* SnGeSi2O8 (Cmmm): GGA-PBE lowest ω_opt(Γ) (< 0 if imaginary) 151.4 cm^-1
* CrNbN2 (chromium niobium nitride) (R-3m), at 10 GPa: GGA-PBEsol average DOS within approximately ±0.2 eV of the Fermi level 0.485 states/eV per atom, mean carrier speed at the Fermi energy 5.158 10⁵ m/s, spin polarisation of the electronic states near the Fermi level -3.07 %, largest on-site spin moment 1.668 μ_B
* Ga5AlN3Sb3 (P3m1): GGA-PBE ρ 5.483 g/cm^3, nearest-neighbor distance averaged over all atoms 2.357 Å, unit-cell parameter a 3.311 Å, c-axis lattice parameter 24.98 Å, N-site bond length averaged over the 4 nearest neighbours 1.991 Å
* Cd2SeTe (R3m), +3% biaxial strain in the (0001) plane, other dimensions held: Stillinger-Weber (force field) (remark: without LO-TO splitting) highest Γ-point phonon frequency 228 cm^-1
* Nb2AlC MAX phase: MACE-MPA-0 (machine-learned potential) cell volume per atom 14.8 A^3/atom
* TaAs (Fm-3m): GGA-PBE formation enthalpy 0.03 eV/atom
* Li3TaO4 (lithium tantalum oxide) (Pmn2_1), +1% uniaxial strain along [001], other dimensions held: HSE theoretical lowest direct bandgap 7.199 eV; vs observed: unstrained Li3TaO4 (alloy, Fm-3m): smallest direct gap = 4.95 eV (diffuse reflectance)
* In3Se2S, free-standing 2D crystal, +1% biaxial strain in its plane: HSE06@PBE theoretical E_g 2.11 eV
* MgHgSeTe (R3m): GGA-PBEsol (remark: doubtful: the gap is so narrow that the bands may be inverted) orientationally averaged effective hole mass (harmonic average) 0.077 mₑ
* wurtzite CdS (P6_3mc), +2% biaxial strain in the (0001) plane: GGA-PBE strain energy 5.706 meV atom⁻¹, mean in-plane stress σ_∥ (positive = tensile) 1.759 GPa
* intermetallic MnFe3 (P4/mmm), -1% biaxial strain in the (110) plane: GGA-PBE cell volume per atom 11.2 A^3/atom
* Ta2WSi6 (C222): PW91 (remark: doubtful: it includes the strain energy of another functional's geometry) formation enthalpy -0.35 eV/atom